Relaxed structures from a DFT study of AlP (F-43m) with Te on 1.56% of the P sites (3.8×10²⁰ cm⁻³); periodic array of neutral dopants, at the undoped r2SCAN lattice

They can include metastable forms, forms that only their symmetry keeps from distorting, and reference structures, such as a clean host or a free molecule. Many lattices were held, and may come from another functional.

A doped cell (64 Al, 63 P and 1 Te atoms), relaxed in r2SCAN on the undoped crystal's lattice:
128
Lattice="0 10.9567 10.9567 10.9567 0 10.9567 10.9567 10.9567 0" pbc="T T T"
Al 2.738 2.738 0.021
Al 5.478 5.478 0
Al 8.218 8.218 0
Al 10.958 10.958 0.021
P 1.37 1.37 1.379
P 4.11 4.11 1.371
P 6.848 6.848 1.37
P 9.586 9.586 1.371
Al 5.474 2.741 2.744
Al 2.741 5.474 2.744
Al 8.218 5.478 2.74
Al 5.478 8.218 2.74
Al 10.955 8.222 2.744
Al 8.222 10.955 2.744
Al 13.7 10.953 2.746
Al 10.953 13.7 2.746
P 4.108 1.37 4.11
P 1.37 4.108 4.11
P 6.846 4.11 4.107
P 4.11 6.846 4.107
P 9.586 6.849 4.107
P 6.849 9.586 4.107
P 12.326 9.588 4.11
P 9.588 12.326 4.11
Al 2.739 2.739 5.479
Al 8.197 2.738 5.48
Al 5.474 5.474 5.477
Al 10.958 5.499 5.48
Al 2.738 8.197 5.48
Al 8.222 8.222 5.477
Al 13.7 8.224 5.474
Al 5.499 10.958 5.48
Al 10.957 10.957 5.479
Al 16.428 10.953 5.474
Al 8.224 13.7 5.474
Al 10.953 16.428 5.474
P 6.838 1.37 6.848
P 4.108 4.108 6.847
P 9.554 4.141 6.835
P 1.37 6.838 6.848
P 6.848 6.848 6.837
P 12.326 6.858 6.848
P 4.141 9.554 6.835
P 9.588 9.588 6.847
P 15.065 9.588 6.848
P 6.858 12.326 6.848
P 12.326 12.326 6.848
P 9.588 15.065 6.848
Al 8.198 5.498 8.225
Al 13.694 5.499 8.216
Al 5.498 8.198 8.225
Al 10.953 8.224 8.221
Al 16.431 8.222 8.219
Al 8.224 10.953 8.221
Al 13.695 10.957 8.217
Al 19.154 10.958 8.216
Al 5.499 13.694 8.216
Al 10.957 13.695 8.217
Al 16.428 13.7 8.221
Al 8.222 16.431 8.219
Al 13.7 16.428 8.221
Al 10.958 19.154 8.216
Al 10.794 2.902 8.38
Al 2.902 10.794 8.38
P 9.554 1.356 9.62
P 6.846 4.109 9.588
P 12.34 4.141 9.62
P 4.109 6.846 9.588
P 15.067 6.849 9.589
P 9.586 6.85 9.588
P 1.356 9.554 9.62
P 6.85 9.586 9.588
P 12.327 9.588 9.586
P 17.803 9.586 9.589
P 4.141 12.34 9.62
P 9.588 12.327 9.586
P 15.065 12.326 9.586
P 6.849 15.067 9.589
P 12.326 15.065 9.586
P 9.586 17.803 9.589
Al 10.953 10.953 10.95
Al 13.7 13.7 10.95
Al 5.478 5.478 10.957
Al 10.949 5.498 10.976
Al 8.218 8.218 10.957
Al 13.698 8.222 10.952
Al 5.498 10.949 10.976
Al 16.431 10.955 10.952
Al 8.222 13.698 10.952
Al 19.155 13.703 10.976
Al 10.955 16.431 10.952
Al 13.703 19.155 10.976
P 9.586 4.109 12.329
P 6.848 6.848 12.326
P 12.337 6.848 12.326
P 4.109 9.586 12.329
P 9.586 9.586 12.324
P 15.067 9.586 12.325
P 6.848 12.337 12.326
P 12.326 12.326 12.316
P 17.805 12.316 12.326
P 9.586 15.067 12.325
P 15.066 15.066 12.324
P 12.316 17.805 12.326
Al 8.218 5.478 13.696
Al 5.478 8.218 13.696
Al 10.949 8.198 13.676
Al 8.198 10.949 13.676
Al 13.694 10.958 13.675
Al 10.958 13.694 13.675
Al 16.455 13.703 13.676
Al 13.703 16.455 13.676
P 12.34 9.554 15.033
P 9.554 12.34 15.033
P 15.098 12.313 15.033
P 12.313 15.098 15.033
P 9.586 6.846 15.065
P 6.846 9.586 15.065
P 17.807 15.066 15.065
P 15.066 17.807 15.065
Al 10.794 10.794 16.273
Al 13.858 13.858 16.273
Al 16.455 16.455 16.428
Al 19.155 19.155 16.428
P 9.554 9.554 17.818
Te 12.326 12.326 17.805
P 15.098 15.098 17.818
P 17.805 17.805 17.815
